orthorhombic ZnSiN2 in Pna21, -1% uniaxial strain along [010] / GGA-PBEsol (remark: doubtful) / hole mass (harmonic mean over directions): 1.101 m_e
AlGaAs2 in P-4m2, no. 115, (001) biaxial strain, ε = -3% / GGA-PBEsol / calculated band gap: 1.0 eV
HfZrCrN3 in I4mm, no. 107, fixed CrTiHfN3 cell / GGA-PBEsol / magnetic moment: 0.3 μB/atom
Ru3C in Cmcm, at 6 GPa / GGA-PBE / lattice constant a: 2.746 Å / lattice constant b: 8.935 Å / lattice constant c: 7.537 Å / density: 11.32 g/cm³ / mean distance to the nearest neighbour: 2.089 Å / mean distance from the Ru site to its 2 nearest neighbours: 2.092 Å
Ge2Si in Fm-3m, no. 225 / RPBE / density of states within about 0.2 eV of the Fermi level: 0.536 states/eV per atom / mean Fermi velocity: 10.87 10⁵ m/s
Nb4Ni3P8 in P-4m2 / GGA-PBE / volume: 14 Å³/atom
Al5Cu2Ni in Pmm2, no. 25, fixed NiAg2Al5 cell / GGA-PBEsol / mean distance to the nearest neighbour: 2.557 Å / mean distance from the Cu site to its 12 nearest neighbours: 2.777 Å
Sn3Si in P-4m2, no. 115 / r2SCAN meta-GGA / density: 5.136 g/cm³ / mean distance to the nearest neighbour: 2.686 Å / lattice constant a: 4.435 Å / lattice constant c: 6.317 Å / mean distance from the Sn site to its 4 nearest neighbours: 2.750 Å
Sr2RuSnO6 in I4/m / SevenNet-0 (machine-learned potential) / volume: 13 Å³/atom
TiHfPb2O6 in Pmm2, no. 25, (001)-plane biaxial strain: +1.6%, cell clamped out of plane / GGA-PBE / mean distance to the nearest neighbour: 2.064 Å / shortest distance from Pb to its first shell of neighbours: 2.499 Å / longest distance from Pb to its first shell of neighbours: 2.977 Å
sylvanite (AgAuTe4), +0.75% strain applied along the [010] axis / PET-OMAD-S+D3(BJ) (machine-learned potential) (remark: doubtful: it relaxed to a cell whose proportions differ from the given one's by over 8%; without LO-TO splitting) / highest zone-center phonon: 152 cm-1 [experiment: unstrained AgAuTe4 (P2/c): highest zone-centre phonon 158 cm⁻¹ (300 K, polarized Raman)]
Ge2As2S2Te3 in Cm / GGA-PBE / formation energy: 0.0 eV/atom